First-principles data

Task: estimate the DFT (PBEsol) result for monoclinic Tl2CO3 (space group C2/m) (+3% biaxial strain in the (010) plane) (remark: doubtful).
Answer: electron effective mass 0.54 m_e

Q: What does DFT (PBEsol) give for cubic NiRb2F6 (space group Fm-3m) (+3% biaxial strain in the (001) plane)?
A: The density is 3.733 g/cm³, the mean distance to the nearest neighbour is 2.059 Å, the shortest distance from F to its first shell of neighbours is 1.789 Å, the longest distance from F to its first shell of neighbours is 1.792 Å and the strain normal to the (001) plane is -2.596 %.

Q: What does DFT (PBE) give for cubic ordered Mg0.75Zn0.25S (space group Pm-3m) (-0.75% biaxial strain in the (001) plane)?
A: The volume is 17.7 Å³/atom.

Task: estimate the DFT (r2SCAN) result for In3AlP2As2 (space group Pmm2).
Answer: lowest optical phonon at the zone centre (negative if imaginary) 55.91 cm⁻¹

Q: What does DFT (PBEsol) give for tetragonal ordered MnGa0.5Al0.5Pb (space group P4mm) (on the lattice of Mn2GaAlSn2)?
A: The density of states within about 0.2 eV of the Fermi level is 0.626 states/eV per atom, the spin polarisation near the Fermi level is -13.03 % and the largest spin moment on one atom is 2.197 μB.

Q: What does DFT (PBEsol) give for tetragonal VNbO4 (space group I41md) (-3% uniaxial strain along [001])?
A: The density of states within about 0.4 eV of the Fermi level is 0.400 states/eV per atom, the spin polarisation near the Fermi level is 57.53 %, the largest spin moment on one atom is 1.217 μB, the energy relative to the unstrained cell is 8.918 meV/atom and the uniaxial stress, positive in tension is -8.603 GPa.

Task: estimate the DFT (PBE) result for wurtzite HgTe (+1.2% biaxial strain in the (11-20) plane).
Answer: energy relative to the unstrained cell 1.728 meV/atom and mean in-plane stress, positive in tension 0.645 GPa

Q: What does PET-MAD-S 1.6 (machine-learned potential) give for monoclinic ordered GaP0.25As0.5Sb0.25 (space group Pm) (-1.2% biaxial strain in the (001) plane)?
A: The volume is 23.1 Å³/atom.

Task: estimate the SevenNet-0 (machine-learned potential) result for Si3C (space group P-4m2) (+1.2% biaxial strain in the (001) plane) (remark: doubtful: it relaxed to a cell whose proportions differ from the given one's by over 8%).
Answer: lowest optical phonon at the zone centre (negative if imaginary) 223.5 cm⁻¹

Q: What does DFT (LDA) give for orthorhombic InBiS2Te (space group Imm2) (at 2 GPa) (remark: doubtful)?
A: The hole mass (harmonic mean over directions) is 0.787 m_e.

Q: What does DFT (PBE) give for orthorhombic ordered Ge0.5Si0.5O2 (space group Cmmm) (+1% uniaxial strain along [100])?
A: The lowest optical phonon at the zone centre (negative if imaginary) is 187.6 cm⁻¹ and the mean electronic relative permittivity is 3.952.

Q: What does DFT (LDA) give for hexagonal NbFeS2Te2 (space group P-6m2)?
A: The magnetic moment is 0.14 μB/atom.

Task: estimate the revPBE+D3(BJ) result for hexagonal BiTeCl (space group P63mc) (+1% biaxial strain in the (0001) plane) (remark: without LO-TO splitting).
Answer: highest zone-center phonon 201 cm-1

Experiment gives unstrained In6Se7 (P21/m) a smallest direct gap of 0.77 eV (300 K, microthermoreflectance).
Q: What does hybrid DFT (HSE06) give for monoclinic In6Se7 (space group P21/m) (+2% uniaxial strain along [100]) (remark: doubtful: the step to a band edge, which was taken from another method's bands, may not hold here)?
A: The calculated smallest direct gap is 0.670 eV.

Q: What does DFT (LDA) give for tetragonal LuSi2TaO8 (space group I-4m2)?
A: The lowest optical phonon at the zone centre (negative if imaginary) is 115.3 cm⁻¹, the mean electronic relative permittivity is 4.210, the long-wavelength refractive index (mean over directions) is 2.052 and the birefringence (extraordinary less ordinary index) is 0.073.

Q: What does DFT (LDA) give for Mg3FeTe4 (space group P-4m2) (+2.4% biaxial strain in the (110) plane)?
A: The largest spin moment on one atom is 2.730 μB, the energy relative to the unstrained cell is 3.706 meV/atom and the mean in-plane stress, positive in tension is 0.799 GPa.

In the lab, InS (β, orthorhombic) at ambient pressure shows a smallest direct gap of 2.58 eV.
Q: What does r2SCAN+rVV10 give for InS (space group C2/m) (at 1.5 GPa)?
A: The calculated smallest direct gap is 1.583 eV.

Q: What does DFT (r2SCAN) give for cubic B4PN3 (space group P-43m)?
A: The electron effective mass is 0.35 m_e.

Task: estimate the rev-vdW-DF2 result for AlB2N3 (space group Cm) (+2.4% biaxial strain in the (001) plane, other dimensions held).
Answer: electron effective mass 1.50 m_e

When AlCu (η, C2/m) is measured, the density is 5.31 g/cm³.
Q: What does DFT (PBE) give for rhombohedral AlCu (space group R-3m)?
A: The density is 5.440 g/cm³, the mean distance to the nearest neighbour is 2.612 Å, the lattice constant a is 2.784 Å, the lattice constant c is 12.35 Å and the mean distance from the Cu site to its 12 nearest neighbours is 2.698 Å.

Task: estimate the GFN1-xTB (tight binding) result for Pb4SnSe5 (space group I4/mmm) (-3% biaxial strain in the (001) plane).
Answer: volume 23.8 Å³/atom

Task: estimate the PBE+D3(BJ) result for hexagonal ordered Ga1.5Al0.5BP3 (space group P-6m2).
Answer: volume 17.8 Å³/atom

Task: estimate the DFT (PBEsol) result for an isolated sheet of SnHfS2Se2.
Answer: mean distance to the nearest neighbour 2.564 Å, height between the outermost atoms 3.083 Å, lattice constant a 3.651 Å, lattice constant b 6.512 Å and mean distance from the Sn site to its 6 nearest neighbours 2.655 Å

Measurements on Mo2B (I4/mcm) find a volume of 12.15 Å³/atom (diffraction).
Task: estimate the DFT (LDA) result for tetragonal Mo2B (space group I4/mcm).
Answer: volume 11.7 Å³/atom

Q: What does DFT (r2SCAN) give for TiMoN (space group I-4m2) (+0.8% biaxial strain in the (001) plane)?
A: The lattice constant a is 4.280 Å, the lattice constant c is 7.875 Å, the density is 7.268 g/cm³, the mean distance to the nearest neighbour is 2.082 Å, the shortest distance from Mo to its first shell of neighbours is 2.084 Å and the longest distance from Mo to its first shell of neighbours is 2.143 Å.

Q: What does SevenNet-0 (machine-learned potential) give for tetragonal FeRuBi2O6 (space group P4/mmm)?
A: The volume is 12.5 Å³/atom.

Task: estimate the PET-MAD-S 1.6 (machine-learned potential) result for rock-salt ZrN (space group Fm-3m) (+3% biaxial strain in the (001) plane) (remark: without LO-TO splitting).
Answer: highest zone-center phonon 495 cm-1

Q: What does DFT (LDA) give for rhombohedral SnCdO3 (space group R32)?
A: The shear modulus (Hill average) is 51.25 GPa, the Young's modulus (Hill average) is 139.6 GPa, the elastic constant C11 is 268.9 GPa, the elastic constant C12 is 173.7 GPa and the elastic constant C13 is 117.1 GPa.

In experiments on Zr0.5Ti0.5O2 (orthorhombic, Pbcn), the density is 5.15 g/cm³ (theoretical density from unit cell).
Task: estimate the DFT (LDA) result for orthorhombic ordered Zr0.5Ti0.5O2 (space group Cmmm).
Answer: lattice constant a 6.593 Å, lattice constant b 6.654 Å, lattice constant c 3.089 Å, density 4.977 g/cm³, mean distance to the nearest neighbour 1.970 Å and shortest distance from Ti to its first shell of neighbours 1.935 Å

Q: What does DFT (PBEsol) give for monoclinic ordered GdGa0.5Al0.5O3 (space group Cm)?
A: The density is 6.361 g/cm³, the mean distance to the nearest neighbour is 1.944 Å, the lattice constant a is 12.76 Å, the lattice constant b is 3.633 Å, the lattice constant c is 5.721 Å and the β of the conventional cell is 93.36 °.

Task: estimate the GFN1-xTB (tight binding) result for rhombohedral ordered Ge0.2Sn0.8 (space group R-3m) (+2.4% uniaxial strain along [010]).
Answer: volume 32.0 Å³/atom

Task: estimate the DFT (LDA) result for Zn5S3Se2 (space group R3m).
Answer: hole mass (harmonic mean over directions) 0.343 m_e